DFT results

Compound  Space group  Theory  Atomic volume [Å³ per atom]  observed
TiMg4N4  P-1, triclinic  HSE  11.8  -
Li2GeTe3  Cmc2_1, orthorhombic  r2SCAN+rVV10  30.2  -
Ga2Ir3Ba  P6/mmm, hexagonal  r²SCAN  18.4  -
In2TeSe  Pm, monoclinic  r²SCAN  34.3  -
InZnAgTe3  C222_1, orthorhombic  HSE06+D3  30.6  -
Al6Co5  P-3m1, trigonal  r²SCAN  12.3  -
LaZn3Ge  Cmcm  GGA-PBEsol  18.6  -
AlIr5Sc2B2  P4/mbm, tetragonal  r²SCAN  13.2  -
AlGaAu2Se4  I-4, tetragonal  r2SCAN+rVV10  24.0  -
AgLa  Pm-3m, cubic  DFT-LDA  25.5  volume = 26.58 Å³/atom (diffraction)
Ca3Cu2Sn2P4  P-3m1  r2SCAN+rVV10  21.6  -
Zn2SiO4  I-42d  r2SCAN+rVV10  11.2  Zn2SiO4 (R-3): volume = 12.46 Å³/atom (diffraction)